Calculated properties

formula & symmetry & case & method & remark & result & measured \\
\hline
Rh$_3$CuNi$_4$ & P4/mmm, #123 & on the lattice of Rh3CuAl4 & r2SCAN meta-GGA & - & D(E) averaged from about 0.2 eV below to about 0.2 eV above E$_F$ 1.089 states/eV per atom; spin polarization near E$_F$ -78.04 %; highest spin magnetic moment among all atomic sites 1.090 μ_B & - \\
La2InFeO6 & R-3 & - & CAM-B3LYP & not the ground state & calculated band gap 6.54 eV & - \\
TiIrBi & F$\bar{4}$3m, #216 & - & HSE06 hybrid DFT & - & calculated lowest direct band-gap energy E$_{dir}$ 1.302 eV & - \\
CsRbPb2I6 & Pmn21 & - & GGA-PBEsol & - & formation energy from the elements -1.20 eV atom⁻¹ & - \\
CrMn$_2$Ru & Fm$\bar{3}$m, #225 & - & MACE-MPA-0 (machine-learned potential) & - & lowest zone-centre optic mode frequency (negative when imaginary) 181.6 1/cm & - \\
AgSnGaF$_6$ & P3, #143 & +1.5% biaxial strain in the (0001) plane & r2SCAN meta-GGA & - & strain energy 1.960 meV/atom; mean in-plane stress (negative in compression) 1.512 GPa & - \\
L21 YCu$_2$In & - & - & r2SCAN meta-GGA & - & volume 17.9 Å3/atom & volume = 17.98 Å³/atom (diffraction) \\
Ti$_4$Ni$_3$PtGe$_4$ & P$\bar{4}$3m, #215 & - & GGA-PBEsol & - & formation energy from the elements -0.76 eV atom⁻¹ & - \\
GaAl4BN6 & Cm & - & r2SCAN meta-GGA & - & average electron effective mass 0.32 m₀ & - \\
HfMoB$_4$ & P6/mmm, #191 & - & HSE06 hybrid DFT & doubtful: it includes the strain energy of another functional's geometry & formation energy from the elements -0.68 eV atom⁻¹ & - \\
Ba$_2$GaO$_3$Br & P4/nmm, #129 & on the lattice of Ba2InO3Br & evGW0@r2SCAN & - & calculated band gap 3.06 eV & - \\
Mo$_2$RuAl & Immm, #71 & - & GGA-PBEsol & - & lowest zone-centre optic mode frequency (negative when imaginary) 130.6 1/cm; λ$_e$-ph 0.380; electron mean free path λ (300 K) 9.861 nm & - \\
BeHg$_2$ZnTe$_4$ & R3m, #160 & - & r2SCAN meta-GGA & - & calculated lowest direct band-gap energy E$_{dir}$ 0.394 eV & - \\
SnPbGe$_2$Te$_6$ & P312, #149 & -1% biaxial strain in the (0001) plane & DFT-LDA & - & lowest zone-centre optic mode frequency (negative when imaginary) 12.89 1/cm & - \\
RhPt$_2$Ga$_2$ & P$\bar{3}$m1, #164 & - & AM05 & - & formation energy from the elements -0.54 eV atom⁻¹ & - \\
SrLa$_2$S$_2$F$_4$ & I4/mmm, #139 & - & r2SCAN meta-GGA & - & average electron effective mass 0.58 m₀ & - \\